Simulation summary

We ran DFT-HSE06 on Zn₂NBr [Pnma, No. 62] and found that its theoretical bandgap energy is 3.40 eV. Experiment gives Zn2NBr (Pna21) a band gap of 3.28 eV. When WMo₁₄Al intermetallic [P4/mmm, No. 123] is calculated with DFT-r2SCAN, the theoretical bandgap energy is 0.00 eV. When Sc₂AuZn intermetallic [Fm3̄m, No. 225] is calculated with DFT-r2SCAN, the theoretical bandgap energy is 0.00 eV. We ran DFT-HSE06 on K₂Ag₂PuS₄ (potassium silver plutonium sulfide) [C2/m, No. 12] and found that its theoretical bandgap energy is 1.16 eV. We ran DFT-HSE06 on BaCu₂SnTe₄ (barium copper tin telluride) [I222, No. 23] and found that its theoretical bandgap energy is 0.54 eV. When Mn₂VF₈ (manganese vanadium fluoride) [I4̄2m, No. 121] is calculated with DFT-HSE06, the theoretical bandgap energy is 1.79 eV. When SrNF [C2/m, No. 12] is calculated with DFT-HSE06, the theoretical bandgap energy is 2.01 eV. When RbMn(CO3)2 [P-1] is calculated with DFT-HSE06, the theoretical bandgap energy is 2.98 eV. When NiMnTe4 [P2/m] is calculated with DFT-HSE06, the theoretical bandgap energy is 0.00 eV. We ran DFT-HSE06 on W₃O₆(P₂O₇) [P2₁/m, No. 11] and found that its theoretical bandgap energy is 0.00 eV. We ran DFT-HSE06 on SrZrF₆ (strontium zirconium fluoride) [R3̄m, No. 166] and found that its theoretical bandgap energy is 8.61 eV. When C₁₂H₂₃PSe [P1̄, No. 2] is calculated with r2SCAN+rVV10, the theoretical bandgap energy is 4.31 eV. We ran DFT-r2SCAN on HfNiRhAu intermetallic [Pmmm, No. 47] and found that its theoretical bandgap energy is 0.00 eV. We ran GW (G0W0@r2SCAN) on NiGaAlO₄ (nickel gallium aluminum oxide) [Imma, No. 74] and found that its theoretical bandgap energy is 3.80 eV. When La₂Cu₂O₂TeSe [P4mm, No. 99] is calculated with DFT-HSE06, the theoretical bandgap energy is 2.34 eV. When LiZr₂(PO₄)₃ [P2₁/c, No. 14] is calculated with DFT-HSE06, the theoretical bandgap energy is 6.29 eV.